Relaxed structures from a DFT study of Sb on As's site in AlAs (F-43m)

They can include metastable forms and reference structures, such as a clean host or a free molecule. Learned potentials proposed many of the starting structures, and made any amorphous part.

A periodic cell (Al27As26Sb), relaxed in r2SCAN:
54
Lattice="-8.5181 0 8.5181 0 8.5181 8.5181 -8.5181 8.5181 0" pbc="T T T"
Al -5.678 5.678 0.002
Al -5.673 2.844 2.84
Al -8.514 5.675 2.838
Al -0.071 2.92 2.914
Al -5.598 8.442 2.919
As -4.254 4.263 4.258
As -7.102 7.081 4.278
As -9.954 9.933 4.276
Al -2.836 2.84 5.676
Al -11.357 5.681 5.679
Al -5.678 5.678 5.677
Al -8.514 8.521 5.683
Al -5.677 11.356 5.685
As -7.107 4.279 7.077
As -9.937 7.1 7.098
As -4.255 7.096 7.095
As -12.755 9.934 7.076
As -7.096 9.939 7.102
As -9.937 12.78 7.095
Al -5.598 2.923 8.439
Al -0.075 8.445 8.441
Al -8.514 5.687 8.518
Al -11.352 8.522 8.52
Al -5.673 8.516 8.514
Al -8.519 11.361 8.515
Al -2.841 11.356 8.519
Al -11.353 14.198 8.518
As -9.953 4.28 9.927
As -12.755 7.081 9.933
As -7.095 7.104 9.937
Sb -15.608 9.939 9.936
As -9.933 9.94 9.937
As -4.26 9.939 9.937
As -12.752 12.799 9.946
As -7.096 12.776 9.937
As -9.954 15.598 9.943
Al -11.353 5.679 11.355
Al -5.677 5.686 11.355
Al -8.519 8.517 11.358
Al -2.842 8.521 11.355
Al -11.351 11.355 11.357
As -9.935 7.097 12.778
As -12.754 9.944 12.799
As -7.096 9.939 12.771
As -15.604 12.798 12.797
As -9.937 12.779 12.778
As -12.775 15.618 12.776
Al -11.353 8.518 14.197
Al -5.678 8.522 14.19
Al -8.515 11.355 14.189
Al -17.031 14.197 14.197
As -9.953 9.946 15.596
As -12.775 12.78 15.617
As -15.609 15.601 15.597

A periodic cell (Al27As26Sb, charge +2), relaxed in r2SCAN:
54
Lattice="-8.5181 0 8.5181 0 8.5181 8.5181 -8.5181 8.5181 0" pbc="T T T"
Al -5.681 5.672 0.009
Al -8.51 5.672 2.841
Al -0.078 2.973 2.918
Al -2.846 5.676 2.851
Al -5.582 8.44 2.938
As -4.266 4.231 4.261
As -7.105 7.063 4.284
As -9.937 9.91 4.267
Al -2.84 2.856 5.685
Al -11.359 5.702 5.685
Al -5.675 5.681 5.68
Al -0.008 5.678 5.687
Al -8.497 8.532 5.694
Al -2.841 8.513 5.687
Al -5.67 11.358 5.696
As -7.13 4.28 7.083
As -9.943 7.113 7.098
As -4.259 7.074 7.105
As -12.778 9.912 7.104
As -7.088 9.934 7.11
As -9.932 12.748 7.11
Al -5.601 2.985 8.444
Al -0.094 8.441 8.425
Al -8.525 5.721 8.524
Al -11.349 8.532 8.543
Al -5.676 8.518 8.519
Al -8.513 11.35 8.534
Al -2.855 11.359 8.519
Al -11.35 14.199 8.517
As -9.96 4.274 9.913
As -12.755 7.06 9.933
As -7.1 7.103 9.947
Sb -15.612 9.899 9.937
As -4.267 9.929 9.934
As -7.096 12.76 9.943
As -9.935 9.931 9.957
As -12.754 12.796 9.974
As -9.956 15.579 9.953
Al -2.846 8.532 11.344
Al -5.677 5.718 11.369
Al -8.527 8.518 11.373
Al -5.686 11.35 11.359
Al -11.345 11.361 11.374
As -9.943 7.073 12.784
As -12.749 9.933 12.808
As -7.112 9.932 12.78
As -15.591 12.788 12.803
As -9.942 12.782 12.789
As -12.773 15.632 12.788
Al -5.7 8.532 14.195
Al -8.527 11.362 14.193
As -9.965 9.937 15.597
As -12.771 12.777 15.616
As -15.608 15.574 15.6

A periodic cell (Al27As26Sb, charge +2, atomic moments summing to 1.1 μB), relaxed in r2SCAN:
54
Lattice="-8.5181 0 8.5181 0 8.5181 8.5181 -8.5181 8.5181 0" pbc="T T T"
Al -5.68 5.67 0.013
Al -8.498 5.668 2.835
Al -2.844 5.681 2.847
Al -0.111 2.952 2.934
Al -5.561 8.442 2.954
As -4.261 4.252 4.256
As -7.105 7.079 4.273
As -9.953 9.911 4.281
Al -2.839 2.856 5.675
Al -11.353 5.69 5.68
Al -5.672 5.679 5.675
Al -0.011 5.681 5.679
Al -8.501 8.525 5.697
Al -2.838 8.508 5.678
Al -5.669 11.355 5.705
As -7.127 4.275 7.077
As -9.937 7.102 7.094
As -4.26 7.089 7.099
As -12.754 9.911 7.08
As -7.088 9.934 7.105
As -9.927 12.766 7.106
Al -5.581 2.951 8.401
Al -0.116 8.448 8.392
Al -8.516 5.706 8.521
Al -2.834 5.681 8.501
Al -11.335 8.526 8.53
Al -5.675 8.518 8.518
Al -8.507 11.352 8.523
Al -2.864 11.36 8.516
As -9.96 4.277 9.91
As -12.757 7.079 9.923
As -7.097 7.106 9.936
As -9.925 9.936 9.94
As -4.266 9.938 9.932
As -7.094 12.764 9.936
Sb -15.605 9.913 9.951
As -12.754 12.785 9.968
As -9.944 15.598 9.959
Al -5.685 5.704 11.35
Al -2.86 8.53 11.346
Al -8.516 8.52 11.356
Al -11.326 11.354 11.364
Al -5.68 11.356 11.353
As -9.932 7.091 12.774
As -7.102 9.938 12.767
As -12.742 9.954 12.807
As -15.586 12.786 12.798
As -9.936 12.791 12.775
As -12.772 15.614 12.778
Al -5.687 8.529 14.171
Al -8.52 11.36 14.169
As -9.969 9.96 15.583
As -12.774 12.789 15.614
As -15.594 15.597 15.605

A periodic cell (Al27As26Sb, charge +1, atomic moments summing to 0.5 μB), relaxed in r2SCAN:
54
Lattice="-8.5181 0 8.5181 0 8.5181 8.5181 -8.5181 8.5181 0" pbc="T T T"
Al -5.674 2.841 2.832
Al -0.076 2.947 2.912
Al -5.596 8.441 2.92
As -4.256 4.251 4.252
As -7.106 7.07 4.274
As -9.947 9.917 4.265
Al -2.837 2.85 5.673
Al -11.354 5.688 5.675
Al -5.676 5.679 5.672
Al -8.504 8.525 5.684
Al -5.672 11.355 5.684
As -7.117 4.277 7.072
As -9.939 7.106 7.093
As -4.255 7.086 7.091
As -12.764 9.918 7.08
As -7.09 9.935 7.101
As -9.932 12.765 7.094
Al -5.605 2.946 8.432
Al -0.09 8.438 8.421
Al -8.516 5.702 8.514
Al -2.84 5.674 8.51
Al -11.347 8.527 8.527
Al -5.67 8.517 8.51
Al -8.512 11.357 8.517
Al -2.847 11.357 8.509
Al -5.679 14.192 8.518
As -9.955 4.276 9.913
As -12.755 7.073 9.926
As -7.094 7.103 9.933
Sb -15.621 9.914 9.928
As -9.928 9.936 9.939
As -4.259 9.935 9.928
As -7.095 12.769 9.935
As -9.959 15.585 9.938
As -12.76 12.789 9.951
Al -2.846 8.522 11.342
Al -8.515 14.19 11.349
Al -11.355 5.682 11.354
Al -5.677 5.7 11.353
Al -8.517 8.518 11.357
Al -11.348 11.354 11.355
As -9.935 7.088 12.773
As -12.756 9.939 12.792
As -7.099 9.939 12.765
As -15.594 12.789 12.791
As -9.939 12.776 12.773
As -12.773 15.62 12.776
Al -8.516 5.677 14.19
Al -11.358 8.517 14.188
Al -5.689 8.525 14.181
Al -8.52 11.355 14.182
As -9.961 9.941 15.586
As -12.773 12.78 15.609
As -15.606 15.586 15.591

A periodic cell (Al64As63Sb), relaxed in r2SCAN:
128
Lattice="-11.3574 0 11.3574 0 11.3574 11.3574 -11.3574 11.3574 0" pbc="T T T"
Al -2.841 2.84 0
Al -8.518 8.515 0.001
Al -2.841 0 2.84
Al -5.677 2.84 2.84
Al -8.517 5.68 2.841
Al -2.858 5.697 2.841
Al -5.66 8.499 2.841
Al -0.087 2.925 2.927
Al -8.431 11.27 2.926
As -4.259 4.262 4.261
As -7.096 7.099 4.262
As -9.937 9.907 4.291
As -12.809 12.779 4.292
Al -8.517 2.84 5.68
Al -2.857 2.841 5.697
Al -5.678 5.679 5.679
Al 0 5.697 5.698
Al -14.197 8.518 5.679
Al -8.516 8.499 5.697
Al -2.839 8.517 5.679
Al -11.357 11.357 5.682
Al -5.66 11.356 5.697
Al -8.518 14.197 5.682
As -7.096 4.262 7.098
As -9.948 7.1 7.098
As -4.258 7.099 7.099
As -12.778 9.939 7.099
As -7.096 9.936 7.099
As -15.616 12.768 7.098
As -9.938 12.778 7.098
As -12.779 15.619 7.098
Al -8.518 0.001 8.516
Al -11.357 2.84 8.517
Al -5.659 2.84 8.498
Al -14.197 5.678 8.519
Al -8.516 5.698 8.498
Al -2.839 5.678 8.518
Al -17.036 8.518 8.518
Al -11.359 8.519 8.519
Al -5.679 8.516 8.518
Al -0.001 8.499 8.5
Al -14.196 11.356 8.52
Al -8.517 11.356 8.517
Al -2.857 11.355 8.5
Al -11.358 14.197 8.517
Al -5.679 14.197 8.52
Al -8.517 17.035 8.52
As -9.934 4.292 9.906
As -12.778 7.101 9.937
As -7.096 7.098 9.937
As -15.616 9.939 9.937
As -9.937 9.938 9.938
As -4.259 9.935 9.936
As -18.422 12.779 9.905
As -12.777 12.779 9.939
As -7.099 12.776 9.938
As -15.616 15.62 9.935
As -9.939 15.617 9.939
As -12.779 18.457 9.935
Al -8.432 2.922 11.272
Al -0.086 11.27 11.27
Al -11.358 5.68 11.357
Al -5.659 5.697 11.357
Al -14.196 8.519 11.356
Al -8.517 8.516 11.357
Al -2.857 8.5 11.356
Al -17.034 11.358 11.358
Al -11.357 11.357 11.358
Al -5.677 11.356 11.357
Al -14.198 14.198 11.357
Al -8.518 14.196 11.358
Al -11.358 17.037 11.357
Al -5.68 17.035 11.357
As -12.809 4.292 12.779
As -15.616 7.1 12.767
As -9.938 7.096 12.777
As -18.423 9.906 12.778
As -12.777 9.939 12.778
As -7.098 9.939 12.776
Sb -21.299 12.778 12.779
As -15.618 12.778 12.778
As -9.938 12.778 12.777
As -4.257 12.778 12.777
As -18.425 15.649 12.775
As -12.777 15.617 12.776
As -7.099 15.617 12.779
As -15.616 18.458 12.787
As -9.938 18.457 12.778
As -12.809 21.265 12.777
Al -8.517 5.681 14.198
Al -11.358 8.516 14.197
Al -5.679 8.519 14.198
Al -14.199 11.356 14.198
Al -8.518 11.357 14.197
Al -17.034 14.197 14.197
Al -11.357 14.196 14.197
Al -14.196 17.035 14.198
Al -11.358 19.873 14.197
As -12.778 7.099 15.619
As -15.617 9.936 15.62
As -9.939 9.939 15.616
As -18.424 12.777 15.648
As -12.777 12.776 15.616
As -7.099 12.779 15.616
As -21.296 15.649 15.649
As -15.616 15.618 15.618
As -9.937 15.617 15.616
As -18.455 18.458 15.617
As -12.778 18.456 15.617
As -15.617 21.296 15.617
Al -8.516 8.519 17.035
Al -11.358 11.356 17.038
Al -5.68 11.356 17.035
Al -14.196 14.197 17.036
Al -17.036 17.036 17.037
Al -11.359 17.035 17.035
As -12.779 9.936 18.456
As -15.616 12.787 18.457
As -9.939 12.779 18.457
As -18.455 15.618 18.458
As -12.778 15.617 18.455
As -21.284 18.457 18.456
As -15.617 18.456 18.456
As -18.455 21.296 18.455
As -12.809 12.777 21.264
As -15.618 15.618 21.295
As -18.455 18.456 21.295
As -21.295 21.264 21.263

A periodic cell (Al64As63Sb, charge +1, atomic moments summing to 0.6 μB), relaxed in r2SCAN:
128
Lattice="-11.3574 0 11.3574 0 11.3574 11.3574 -11.3574 11.3574 0" pbc="T T T"
Al -5.68 5.68 -0.001
Al -8.518 5.676 2.841
Al -2.856 5.696 2.841
Al -5.667 8.504 2.842
Al -0.085 2.939 2.923
Al -8.431 11.274 2.929
As -4.26 4.256 4.258
As -7.098 7.093 4.261
As -9.943 9.907 4.287
As -12.799 12.767 4.28
Al -2.852 2.845 5.69
Al -11.36 5.68 5.678
Al -5.681 5.677 5.678
Al -0.002 5.696 5.695
Al -14.198 8.522 5.679
Al -8.517 8.503 5.692
Al -2.842 8.518 5.679
Al -11.352 11.36 5.688
Al -5.665 11.356 5.694
Al -8.517 14.195 5.689
As -7.101 4.256 7.098
As -9.944 7.097 7.098
As -4.26 7.09 7.098
As -12.778 9.938 7.1
As -7.098 9.931 7.098
As -15.618 12.769 7.098
As -9.936 12.776 7.105
As -12.777 15.613 7.098
Al -5.669 2.845 8.507
Al -14.198 5.683 8.518
Al -8.519 5.696 8.502
Al -17.037 8.522 8.518
Al -11.357 8.522 8.518
Al -5.679 8.517 8.517
Al -0.004 8.503 8.504
Al -14.195 11.359 8.522
Al -8.514 11.355 8.52
Al -2.856 11.355 8.502
Al -11.357 14.198 8.522
Al -14.197 17.034 8.519
Al -8.518 17.037 8.519
As -9.948 4.287 9.909
As -12.78 7.104 9.936
As -7.098 7.095 9.935
As -15.617 9.938 9.938
As -9.938 9.938 9.938
As -4.261 9.931 9.935
As -18.437 12.767 9.917
As -12.777 12.776 9.939
As -7.098 12.777 9.936
As -15.618 15.613 9.938
As -9.937 15.615 9.938
As -12.78 18.45 9.936
Al -8.437 2.939 11.273
Al -0.09 11.275 11.268
Al -11.359 5.695 11.357
Al -5.665 5.696 11.356
Al -14.198 8.522 11.359
Al -8.516 8.523 11.354
Al -2.854 8.503 11.354
Al -17.029 11.361 11.365
Al -11.357 11.359 11.359
Al -5.681 11.355 11.353
Al -14.194 14.198 11.359
Al -8.518 14.197 11.357
Al -2.85 14.196 11.356
Al -11.36 17.033 11.356
Al -8.522 19.869 11.36
As -12.806 4.286 12.769
As -15.618 7.097 12.772
As -9.939 7.105 12.777
As -18.429 9.907 12.774
As -12.778 9.938 12.778
As -7.099 9.937 12.777
Sb -21.297 12.771 12.777
As -15.611 12.776 12.78
As -9.939 12.777 12.777
As -4.267 12.776 12.774
As -18.43 15.644 12.785
As -12.779 15.615 12.779
As -7.099 15.616 12.775
As -9.939 18.447 12.777
As -15.618 18.454 12.781
As -12.807 21.264 12.78
Al -8.519 5.695 14.197
Al -11.362 8.523 14.2
Al -5.679 8.522 14.196
Al -14.196 11.355 14.202
Al -8.52 11.359 14.196
Al -2.849 11.36 14.19
Al -17.028 14.195 14.199
Al -11.359 14.197 14.198
Al -5.683 14.198 14.196
Al -14.198 17.037 14.198
Al -11.357 19.869 14.195
As -12.78 7.095 15.618
As -15.618 9.932 15.619
As -9.939 9.938 15.617
As -18.427 12.78 15.647
As -12.78 12.777 15.618
As -7.101 12.776 15.615
As -21.288 15.644 15.645
As -15.617 15.617 15.619
As -9.941 15.616 15.617
As -18.455 18.461 15.619
As -12.781 18.454 15.618
As -15.619 21.295 15.616
Al -8.521 8.522 17.037
Al -11.363 11.355 17.034
Al -5.683 11.359 17.033
Al -14.199 14.198 17.037
Al -8.52 14.198 17.032
Al -17.037 17.04 17.037
As -9.942 12.776 18.449
As -12.781 9.931 18.455
As -15.618 12.777 18.456
As -18.454 15.618 18.457
As -12.781 15.618 18.454
As -21.292 18.454 18.456
As -15.618 18.458 18.456
As -18.457 21.295 18.455
Al -8.527 11.36 19.867
Al -17.036 14.198 19.875
Al -11.361 14.195 19.866
As -12.81 12.78 21.264
As -15.619 15.618 21.292
As -18.455 18.454 21.293
As -21.294 21.264 21.266

A periodic cell (Al27As26Sb, charge +1, net moment 1 μB), relaxed in HSE06:
54
Lattice="-8.5181 0 8.5181 0 8.5181 8.5181 -8.5181 8.5181 0" pbc="T T T"
Al -0.077 2.959 2.912
Al -5.588 8.437 2.927
As -4.261 4.25 4.249
As -7.105 7.073 4.272
As -9.943 9.916 4.263
Al -2.837 2.856 5.673
Al -11.357 5.682 5.675
Al -5.673 5.681 5.671
Al -0.005 5.68 5.676
Al -8.502 8.519 5.688
Al -2.838 8.511 5.672
Al -5.671 11.353 5.684
As -7.116 4.279 7.068
As -9.939 7.102 7.09
As -4.259 7.091 7.092
As -12.767 9.918 7.086
As -7.089 9.938 7.098
As -9.931 12.764 7.099
Al -5.602 2.959 8.432
Al -0.093 8.436 8.419
Al -8.515 5.698 8.514
Al -2.836 5.68 8.505
Al -11.344 8.519 8.527
Al -5.674 8.516 8.512
Al -8.51 11.351 8.518
Al -2.845 11.352 8.508
Al -5.679 14.189 8.515
As -9.959 4.279 9.915
As -12.757 7.074 9.926
As -7.096 7.102 9.934
Sb -15.617 9.905 9.931
As -9.933 9.938 9.937
As -4.261 9.939 9.928
As -12.752 12.794 9.949
As -7.095 12.773 9.932
As -9.955 15.587 9.94
Al -2.848 8.52 11.337
Al -5.681 11.353 11.349
Al -11.357 5.683 11.358
Al -5.676 5.697 11.352
Al -8.517 8.518 11.354
Al -11.346 11.352 11.358
Al -8.513 14.186 11.35
As -9.933 7.093 12.77
As -12.753 9.94 12.796
As -7.101 9.937 12.769
As -15.598 12.795 12.795
As -9.94 12.781 12.774
As -12.771 15.62 12.773
Al -5.689 8.519 14.18
Al -8.522 11.354 14.179
As -9.96 9.942 15.584
As -12.773 12.778 15.611
As -15.609 15.59 15.592

A periodic cell (Al27As26Sb), relaxed in HSE06:
54
Lattice="-8.5181 0 8.5181 0 8.5181 8.5181 -8.5181 8.5181 0" pbc="T T T"
Al -5.678 5.678 0.002
Al -5.673 2.844 2.84
Al -8.514 5.675 2.838
Al -0.071 2.92 2.914
Al -5.598 8.442 2.919
As -4.254 4.263 4.258
As -7.102 7.081 4.278
As -9.954 9.933 4.276
Al -2.836 2.84 5.676
Al -11.357 5.681 5.679
Al -5.678 5.678 5.677
Al -8.514 8.521 5.683
Al -5.677 11.356 5.685
As -7.107 4.279 7.077
As -9.937 7.1 7.098
As -4.255 7.096 7.095
As -12.755 9.934 7.076
As -7.096 9.939 7.102
As -9.937 12.78 7.095
Al -5.598 2.923 8.439
Al -0.075 8.445 8.441
Al -8.514 5.687 8.518
Al -11.352 8.522 8.52
Al -5.673 8.516 8.514
Al -8.519 11.361 8.515
Al -2.841 11.356 8.519
Al -11.353 14.198 8.518
As -9.953 4.28 9.927
As -12.755 7.081 9.933
As -7.095 7.104 9.937
Sb -15.608 9.939 9.936
As -9.933 9.94 9.937
As -4.26 9.939 9.937
As -12.752 12.799 9.946
As -7.096 12.776 9.937
As -9.954 15.598 9.943
Al -11.353 5.679 11.355
Al -5.677 5.686 11.355
Al -8.519 8.517 11.358
Al -2.842 8.521 11.355
Al -11.351 11.355 11.357
As -9.935 7.097 12.778
As -12.754 9.944 12.799
As -7.096 9.939 12.771
As -15.604 12.798 12.797
As -9.937 12.779 12.778
As -12.775 15.618 12.776
Al -11.353 8.518 14.197
Al -5.678 8.522 14.19
Al -8.515 11.355 14.189
Al -17.031 14.197 14.197
As -9.953 9.946 15.596
As -12.775 12.78 15.617
As -15.609 15.601 15.597

A periodic cell (Al27As26Sb, charge +2, net moment 2 μB), relaxed in HSE06:
54
Lattice="-8.5181 0 8.5181 0 8.5181 8.5181 -8.5181 8.5181 0" pbc="T T T"
Al -5.676 5.667 0.014
Al -8.497 5.666 2.839
Al -2.841 5.68 2.854
Al -0.135 2.961 2.952
Al -5.545 8.434 2.968
As -4.262 4.251 4.253
As -7.102 7.08 4.278
As -9.959 9.904 4.287
Al -2.839 2.865 5.675
Al -11.353 5.686 5.679
Al -5.664 5.678 5.678
Al -0.019 5.68 5.676
Al -8.502 8.52 5.702
Al -2.839 8.504 5.678
Al -5.671 11.352 5.709
As -7.127 4.278 7.074
As -9.938 7.1 7.094
As -4.264 7.098 7.105
As -12.748 9.902 7.073
As -7.093 9.936 7.106
As -9.924 12.765 7.107
Al -5.562 2.96 8.371
Al -0.133 8.442 8.368
Al -8.517 5.705 8.521
Al -2.837 5.678 8.491
Al -11.33 8.521 8.531
Al -5.681 8.521 8.523
Al -8.504 11.351 8.527
Al -2.868 11.359 8.518
As -9.961 4.277 9.909
As -12.752 7.079 9.926
As -7.098 7.102 9.935
As -9.925 9.937 9.939
As -4.265 9.938 9.933
As -7.093 12.772 9.938
Sb -15.603 9.918 9.962
As -12.76 12.781 9.971
As -9.945 15.603 9.96
Al -2.867 8.526 11.349
Al -5.687 5.705 11.353
Al -8.511 8.522 11.353
Al -11.32 11.351 11.363
Al -5.681 11.353 11.351
As -9.929 7.099 12.769
As -7.099 9.94 12.767
As -12.737 9.961 12.81
As -15.586 12.783 12.796
As -9.935 12.791 12.776
As -12.772 15.611 12.778
Al -5.686 8.524 14.163
Al -8.516 11.358 14.166
As -9.975 9.968 15.576
As -12.773 12.79 15.613
As -15.591 15.599 15.601

A periodic cell (Al27As26Sb, charge +2), relaxed in HSE06 with forces of up to 0.18 eV/Å left:
54
Lattice="-8.5181 0 8.5181 0 8.5181 8.5181 -8.5181 8.5181 0" pbc="T T T"
Al -5.679 5.677 0.002
Al -8.512 5.677 2.835
Al -0.079 2.995 2.924
Al -2.84 5.686 2.851
Al -5.577 8.446 2.939
As -4.264 4.239 4.252
As -7.1 7.065 4.28
As -9.935 9.903 4.26
Al -2.836 2.871 5.677
Al -11.354 5.689 5.678
Al -5.665 5.687 5.677
Al -0.008 5.683 5.678
Al -8.492 8.524 5.695
Al -5.671 11.358 5.694
As -7.12 4.276 7.072
As -9.941 7.107 7.092
As -4.257 7.086 7.1
As -12.774 9.899 7.096
As -7.088 9.936 7.107
As -9.929 12.754 7.105
Al -5.588 2.993 8.427
Al -0.093 8.444 8.415
Al -8.519 5.71 8.515
Al -2.834 5.684 8.506
Al -11.339 8.523 8.542
Al -5.674 8.519 8.518
Al -8.505 11.355 8.528
Al -2.851 11.357 8.512
As -9.961 4.278 9.914
As -12.754 7.066 9.933
As -7.096 7.096 9.937
Sb -15.607 9.912 9.944
As -9.926 9.935 9.945
As -4.263 9.936 9.93
As -7.094 12.775 9.938
As -9.959 15.579 9.94
As -12.754 12.79 9.961
Al -2.849 8.525 11.332
Al -5.684 11.354 11.349
Al -5.673 5.712 11.359
Al -8.517 8.517 11.359
Al -11.339 11.356 11.361
As -9.936 7.087 12.777
As -12.748 9.946 12.803
As -7.104 9.935 12.769
As -15.589 12.794 12.8
As -9.938 12.779 12.778
As -12.768 15.625 12.781
Al -11.357 8.518 14.194
Al -5.7 8.522 14.179
Al -8.522 11.356 14.18
As -9.965 9.942 15.587
As -12.771 12.781 15.613
As -15.612 15.577 15.59

A periodic cell (Al27As26Sb, charge +1, net moment 1 μB), relaxed in DD-RSH-CAM:
54
Lattice="-8.5181 0 8.5181 0 8.5181 8.5181 -8.5181 8.5181 0" pbc="T T T"
Al -0.078 2.959 2.913
Al -5.587 8.436 2.927
As -4.261 4.25 4.249
As -7.105 7.073 4.272
As -9.943 9.916 4.263
Al -2.837 2.855 5.673
Al -11.357 5.682 5.675
Al -5.673 5.68 5.671
Al -0.004 5.68 5.676
Al -8.502 8.52 5.687
Al -2.838 8.511 5.672
Al -5.671 11.353 5.684
As -7.116 4.279 7.068
As -9.939 7.102 7.09
As -4.259 7.091 7.092
As -12.767 9.918 7.086
As -7.089 9.938 7.098
As -9.931 12.764 7.099
Al -5.601 2.959 8.432
Al -0.094 8.435 8.418
Al -8.515 5.698 8.514
Al -2.836 5.68 8.505
Al -11.344 8.52 8.526
Al -5.674 8.516 8.512
Al -8.51 11.351 8.518
Al -2.845 11.352 8.509
Al -5.679 14.189 8.515
As -9.959 4.279 9.914
As -12.757 7.074 9.926
As -7.096 7.102 9.934
Sb -15.617 9.906 9.931
As -9.933 9.938 9.937
As -4.261 9.939 9.928
As -12.752 12.794 9.949
As -7.094 12.773 9.932
As -9.955 15.587 9.94
Al -2.848 8.52 11.338
Al -5.681 11.353 11.349
Al -11.357 5.682 11.358
Al -5.676 5.697 11.352
Al -8.517 8.518 11.354
Al -11.346 11.352 11.358
Al -8.513 14.186 11.35
As -9.933 7.093 12.77
As -12.753 9.94 12.796
As -7.101 9.937 12.769
As -15.598 12.795 12.795
As -9.94 12.781 12.774
As -12.771 15.62 12.773
Al -5.688 8.519 14.18
Al -8.522 11.353 14.179
As -9.96 9.942 15.584
As -12.773 12.778 15.611
As -15.609 15.59 15.592

A periodic cell (Al27As26Sb), relaxed in DD-RSH-CAM:
54
Lattice="-8.5181 0 8.5181 0 8.5181 8.5181 -8.5181 8.5181 0" pbc="T T T"
Al -5.678 5.678 0.002
Al -5.673 2.844 2.84
Al -8.514 5.675 2.838
Al -0.071 2.92 2.914
Al -5.598 8.442 2.919
As -4.254 4.263 4.258
As -7.102 7.081 4.278
As -9.954 9.933 4.276
Al -2.836 2.84 5.676
Al -11.357 5.681 5.679
Al -5.678 5.678 5.677
Al -8.514 8.521 5.683
Al -5.677 11.356 5.685
As -7.107 4.279 7.077
As -9.937 7.1 7.098
As -4.255 7.096 7.095
As -12.755 9.934 7.076
As -7.096 9.939 7.102
As -9.937 12.78 7.095
Al -5.598 2.923 8.439
Al -0.075 8.445 8.441
Al -8.514 5.687 8.518
Al -11.352 8.522 8.52
Al -5.673 8.516 8.514
Al -8.519 11.361 8.515
Al -2.841 11.356 8.519
Al -11.353 14.198 8.518
As -9.953 4.28 9.927
As -12.755 7.081 9.933
As -7.095 7.104 9.937
Sb -15.608 9.939 9.936
As -9.933 9.94 9.937
As -4.26 9.939 9.937
As -12.752 12.799 9.946
As -7.096 12.776 9.937
As -9.954 15.598 9.943
Al -11.353 5.679 11.355
Al -5.677 5.686 11.355
Al -8.519 8.517 11.358
Al -2.842 8.521 11.355
Al -11.351 11.355 11.357
As -9.935 7.097 12.778
As -12.754 9.944 12.799
As -7.096 9.939 12.771
As -15.604 12.798 12.797
As -9.937 12.779 12.778
As -12.775 15.618 12.776
Al -11.353 8.518 14.197
Al -5.678 8.522 14.19
Al -8.515 11.355 14.189
Al -17.031 14.197 14.197
As -9.953 9.946 15.596
As -12.775 12.78 15.617
As -15.609 15.601 15.597

A periodic cell (Al27As26Sb, charge +2, net moment 2 μB), relaxed in DD-RSH-CAM:
54
Lattice="-8.5181 0 8.5181 0 8.5181 8.5181 -8.5181 8.5181 0" pbc="T T T"
Al -5.677 5.667 0.014
Al -8.497 5.667 2.838
Al -2.841 5.68 2.854
Al -0.135 2.962 2.952
Al -5.546 8.434 2.968
As -4.263 4.252 4.253
As -7.102 7.08 4.278
As -9.959 9.904 4.286
Al -2.839 2.865 5.675
Al -11.353 5.686 5.679
Al -5.665 5.678 5.678
Al -0.018 5.679 5.676
Al -8.501 8.52 5.702
Al -2.839 8.504 5.678
Al -5.671 11.352 5.709
As -7.127 4.278 7.074
As -9.938 7.1 7.094
As -4.264 7.098 7.105
As -12.748 9.902 7.073
As -7.093 9.936 7.106
As -9.924 12.765 7.107
Al -5.563 2.961 8.372
Al -0.132 8.442 8.369
Al -8.517 5.705 8.521
Al -2.837 5.678 8.492
Al -11.33 8.521 8.531
Al -5.681 8.521 8.523
Al -8.504 11.351 8.527
Al -2.868 11.359 8.518
As -9.961 4.278 9.909
As -12.752 7.079 9.926
As -7.098 7.103 9.935
As -9.925 9.937 9.939
As -4.265 9.938 9.933
As -7.093 12.772 9.938
Sb -15.604 9.918 9.96
As -12.759 12.782 9.972
As -9.945 15.603 9.96
Al -2.867 8.526 11.349
Al -5.687 5.704 11.352
Al -8.511 8.521 11.353
Al -11.32 11.351 11.363
Al -5.681 11.353 11.351
As -9.929 7.099 12.77
As -7.099 9.941 12.767
As -12.737 9.961 12.81
As -15.585 12.783 12.797
As -9.935 12.791 12.776
As -12.772 15.611 12.778
Al -5.686 8.524 14.164
Al -8.517 11.358 14.166
As -9.975 9.969 15.577
As -12.773 12.79 15.613
As -15.591 15.598 15.601

A periodic cell (Al27As26Sb, charge +2), relaxed in DD-RSH-CAM with forces of up to 0.18 eV/Å left:
54
Lattice="-8.5181 0 8.5181 0 8.5181 8.5181 -8.5181 8.5181 0" pbc="T T T"
Al -5.679 5.678 0.002
Al -8.512 5.678 2.835
Al -0.08 2.995 2.925
Al -2.84 5.686 2.851
Al -5.577 8.445 2.939
As -4.264 4.239 4.252
As -7.1 7.065 4.28
As -9.935 9.903 4.259
Al -2.836 2.87 5.677
Al -11.354 5.69 5.678
Al -5.665 5.686 5.676
Al -0.008 5.683 5.678
Al -8.492 8.524 5.694
Al -5.671 11.358 5.694
As -7.121 4.276 7.072
As -9.941 7.107 7.091
As -4.257 7.086 7.1
As -12.774 9.9 7.096
As -7.088 9.935 7.106
As -9.93 12.754 7.105
Al -5.588 2.994 8.427
Al -0.094 8.443 8.414
Al -8.519 5.71 8.515
Al -2.834 5.684 8.507
Al -11.339 8.524 8.541
Al -5.674 8.519 8.518
Al -8.505 11.355 8.528
Al -2.851 11.357 8.512
As -9.961 4.278 9.913
As -12.753 7.066 9.932
As -7.096 7.096 9.937
Sb -15.608 9.912 9.943
As -9.926 9.935 9.945
As -4.263 9.936 9.93
As -7.094 12.775 9.938
As -9.96 15.579 9.941
As -12.753 12.791 9.962
Al -2.848 8.525 11.333
Al -5.684 11.354 11.349
Al -5.673 5.712 11.359
Al -8.517 8.518 11.359
Al -11.339 11.356 11.361
As -9.936 7.087 12.777
As -12.748 9.946 12.804
As -7.104 9.935 12.769
As -15.589 12.794 12.801
As -9.938 12.779 12.778
As -12.768 15.625 12.781
Al -11.357 8.518 14.195
Al -5.699 8.523 14.18
Al -8.522 11.357 14.18
As -9.965 9.942 15.587
As -12.771 12.781 15.613
As -15.612 15.577 15.59
